DFT results

| compound | space group | system | method | remark | result | expt. |
|---|---|---|---|---|---|---|
| lead bromide | P63mc | two-dimensional structure, 1-layer | r2SCAN+rVV10 | - | electron effective mass m* 0.34 m0 | - |
| hcp gold | - | (0001) facet, 12.0-Å-thick slab | PBE | - | work function φ 5.23 eV | Au (fcc, Fm-3m): work function 5.33 eV |
| TlGaSeTe | P-3m1 | two-dimensional structure, 2 layers thick | LDA | - | density of electronic states g(E) within roughly 0.2 eV on either side of the Fermi level 0.124 states/eV per atom | - |
| InVC2 | P3m1 | nitrogen-on-carbon substitution (next to 1 V), with 25% nitrogen | LDA | - | density of electronic states g(E) within roughly 0.4 eV on either side of the Fermi level 0.506 states/eV per atom; spin polarization ratio near the Fermi energy 25.18 %; net μ_spin per cell 0.834 μB; maximum local spin moment 0.538 μB | - |
| Ta3Nb3CN2 | P3 | - | PBE | - | density of electronic states g(E) within roughly 0.4 eV on either side of the Fermi level 0.335 states/eV per atom | - |
| SnSi5C6 | P31m | neutral carbon monovacancy (site 3 of 3), 36 atoms per supercell | B3LYP | - | calculated energy gap between occupied and unoccupied states 0.000 eV | - |
| Ge2SSe | P21/m | two-dimensional structure, 1-layer | LDA | - | electron affinity 3.67 eV | - |
| rock-salt cesium iodide | - | (0 0 1) facet, 7.8-Å-thick slab | PBE | - | specific surface energy 0.09 J/m^2 | - |
| LaAlTe3 | I-4m2 | (1 0 0) facet, 4.4-Å-thick slab | PBEsol | - | ionization potential (IP) 4.64 eV | - |
| Mg2SnSiN4 | I-4 | bismuth-on-magnesium substitution (site 2 of 2), 1 in every 8 substituted | LAK | doubtful: it includes the strain energy of another functional's geometry | ΔE_sub 6.33 eV | - |
| hexagonal close-packed iridium | - | (10-10) facet, 11.8-Å-thick slab | PET-OMat-S (machine-learned potential) | - | specific surface energy 2.21 J/m^2 | - |
| IrCo2Ga3 | P4/mmm | neutral iridium monovacancy, 24 atoms per supercell, pure elements as reference | r2SCAN | doubtful: it includes the strain energy of another functional's geometry | formation energy 0.64 eV | - |
| Zr2Ga | I4/mcm | (1 0 1) facet, 10.5-Å-thick slab | PBEsol | - | density of electronic states g(E) within roughly 0.2 eV on either side of the Fermi level 1.023 states/eV per atom | - |
| alpha-lead fluoride | - | (0 1 0) facet, 9.6-Å-thick slab | r2SCAN | - | average distance from each atom to its closest neighbor 2.378 Å; vertical distance between the film's topmost and bottommost nuclei 7.673 Å; shortest nearest-neighbor distance 2.272 Å | - |
| Cu3Ga | P63/mmc | (0001) facet, 4.3-Å-thick slab | PBE | doubtful | density of electronic states g(E) within roughly 0.2 eV on either side of the Fermi level 0.275 states/eV per atom | - |
| Ag3Pb | Fm-3m | - | LDA | - | volume per atom 18.8 Å3/atom | - |
| Mo3Ir | Pm-3n | - | rSCAN | - | density of electronic states g(E) within roughly 0.4 eV on either side of the Fermi level 1.042 states/eV per atom | - |
| GeSi3 | R3m | antimony-on-germanium substitution, +1.5% (0001) biaxial strain ({111} of the parent cubic lattice), 1 out of 7 replaced | PBEsol | - | unit-cell edge length a 3.938 Å; c lattice constant 19.04 Å; average distance from the impurity site to the 4 nearest atoms 2.579 Å; relative variation of the volume per atom 0.565 % | - |
| Ti2TaNbC4 | P2/m | neutral niobium monovacancy, 32 atoms per supercell, pure elements as reference | PBE | - | formation energy 5.94 eV | - |
| SnBi | Imm2 | neutral tin monovacancy, (100)-oriented, in-plane biaxial strain of +2.4%, supercell size 32 atoms | PBEsol | - | density of electronic states g(E) within roughly 0.4 eV on either side of the Fermi level 0.547 states/eV per atom | - |
| WTiO4 | P21/c | - | PBE | - | density of electronic states g(E) within roughly 0.4 eV on either side of the Fermi level 0.531 states/eV per atom | - |
| WTi3Si2Ge2 | Pm | - | rev-vdW-DF2 | - | density of electronic states g(E) within roughly 0.4 eV on either side of the Fermi level 0.637 states/eV per atom | - |
| Cr3MnGaAl | P4mm | (1 1 0) facet, 4.1-Å-thick slab | PBEsol | doubtful | density of electronic states g(E) within roughly 0.2 eV on either side of the Fermi level 0.672 states/eV per atom | - |
| zirconium titanate | Pmma | (1 0 0) facet, 7.8-Å-thick slab | LDA+U | - | electron affinity 4.06 eV | - |
| CsRbAgSbI6 | P4mm | - | PBEsol | - | ρ 4.801 g/cm³; average distance from each atom to its closest neighbor 3.133 Å; unit-cell edge length a 5.891 Å; c lattice constant 12.05 Å; average distance from Cs to its 12 nearest neighbors 4.203 Å; average distance from Rb to its 12 nearest neighbors 4.245 Å | - |
| tantalum disilicide | P3112 | niobium-on-tantalum substitution, 1 in every 9 substituted | PBE | - | density of electronic states g(E) within roughly 0.4 eV on either side of the Fermi level 0.305 states/eV per atom | - |
| glaserite-type K3NaCr2O8 | - | bromine-on-oxygen substitution (2-fold site), with 4.17% bromine | PBEsol | - | net μ_spin per cell 1.001 μB; maximum local spin moment 0.793 μB | - |
| SnPt2S2Se4 | C2 | sheet, 2 layers | r2SCAN+D3(BJ) | - | cleavage energy E_cl 0.33 J/m^2 | - |
| copper chromium disulfide | R3m | manganese-on-chromium substitution, 1 in every 7 substituted | r2SCAN+rVV10 | - | calculated largest spacing between adjacent energy levels near the Fermi level 0.524 eV; calculated energy gap between occupied and unoccupied states 0.000 eV | CuCrS2 (R3m): band gap 0.83 eV (nanostructure, UV-vis-NIR absorption) |
| BeZn | R-3m | - | PBEsol | - | ρ 5.661 g/cm³; average distance from each atom to its closest neighbor 2.376 Å; unit-cell edge length a 4.487 Å; c lattice constant 11.26 Å; average distance from Be to its 12 nearest neighbors 2.456 Å; average distance from Zn to its 12 nearest neighbors 2.588 Å | - |
| CsKBr2 | R-3m | (11-20) facet, 5.0-Å-thick slab | HSE06 | - | calculated direct band gap 5.082 eV | - |
| AgCuNiSn | F-43m | (1 1 0) facet, 4.4-Å-thick slab | r2SCAN | - | work function φ 4.21 eV | - |